Within PBEsol, Ga₂AlPSb₂ [Imm2, #44] is found to have a V/N of 26 Å3/atom.
Within PET-MAD-S 1.6 (machine-learned potential), Mg2CdHgS2Se2 [Pmm2] (-1.5% biaxial strain in the (010) plane) is found to have a V/N of 25 Å3/atom.
Nb₃W₂Mo [Amm2, #38] was studied in r2SCAN+D3(BJ), where its V/N equals 16 Å3/atom.
Within r2SCAN, In₄NP₃ [P3m1, #156] is found to have a V/N of 23 Å3/atom.
CaAuGe [P63/mmc] was studied in r2SCAN, where its V/N equals 22 Å3/atom. Experimentally, CaAuGe (Pnma) has a volume of 20.76 Å³/atom (diffraction).
Co₅In [P6̄2m, #189] was studied in SevenNet-0 (machine-learned potential), where its V/N equals 13 Å3/atom.
CaRhGeSi₂ [I4mm, #107] was studied in r2SCAN, where its V/N equals 18 Å3/atom.
Within PBEsol, orthorhombic InS [Pnnm, #58] is found to have a V/N of 23 Å3/atom. As measured, it has a volume of 23.29 Å³/atom (diffraction).